Computed values

[MACE-MPA-0 (machine-learned potential)] HfTa₂MoC₄ [R3m]: softest optical mode frequency at q = 0 (negative if unstable) = 70.12 cm-1
[r²SCAN] ScInCrO₅ [Cmc2₁]: maximum site-projected spin moment = 2.120 μB
[MACE-MPA-0+D3(BJ) (machine-learned potential)] Ge₂S₃Se [P3m1], on the lattice of Sn2S3Se: c44 = 5.65 GPa, ν (Hill average) = 0.228
[PBEsol] HfSnO4 [P21212]: cell volume per atom = 12.0 A^3/atom
[PBE] Y₂PTe₂S [P3̄m1], at 4 GPa: cell volume per atom = 23.3 A^3/atom
[B3LYP] ScAl₂N₃ [Cm], on the lattice of GaAl2N3: calculated energy gap = 5.47 eV
[r²SCAN] stage-1 RbC₈, at 16 GPa: lattice constant a = 4.868 Å, lattice parameter b = 8.433 Å, c-axis length = 19.49 Å, crystallographic density D_x = 3.014 g/cc, average nearest-neighbour interatomic distance = 1.559 Å, shortest Rb nearest-neighbour distance = 2.814 Å [experimental value: RbC8 (Fddd): a = 4.95, c = 22.78 Å (on the paper's own axes)]
[SevenNet-l3i5 (machine-learned potential)] Nb₃W₃C₅ [Cm], +0.8% biaxial strain in the (001) plane: cell volume per atom = 11.8 A^3/atom
[PET-OMat-S (machine-learned potential)] NbHf₃O₈ [P2/m] (remark: without LO-TO splitting): top zone-centre optical mode = 765 cm-1
[MACE-MPA-0 (machine-learned potential)] Pb₂SnTiO₆ [R3m]: softest optical mode frequency at q = 0 (negative if unstable) = -99.07 cm-1
[PBE] ZrO₂ [I4₁/amd], on the lattice of TiO2: conduction-band effective mass = 0.48 mₑ
[revPBE+D3(BJ)] ZnGeN₂ [P3m1]: softest optical mode frequency at q = 0 (negative if unstable) = 121.7 cm-1
[SevenNet-l3i5 (machine-learned potential)] VFe₂Sn [I4/mmm] (remark: doubtful): cell volume per atom = 13.4 A^3/atom [experimental value: VFe2Sn (Fm-3m): volume 13.23 Å³/atom (diffraction)]
[PET-OMAD-S (machine-learned potential)] Zr2MoNb2N5 [R3m]: softest optical mode frequency at q = 0 (negative if unstable) = 84.08 cm-1
[GW (G₀W₀@PBE)] SiSe2 [I-42d], on the lattice of SiS2: calculated energy gap = 2.14 eV [experimental value: unstrained SiSe2 (phase not stated): band gap 2.4 eV]
[PET-OMat-S (machine-learned potential)] Ni4SiGe3 [Pm], -1% uniaxial strain along [010]: cell volume per atom = 13.2 A^3/atom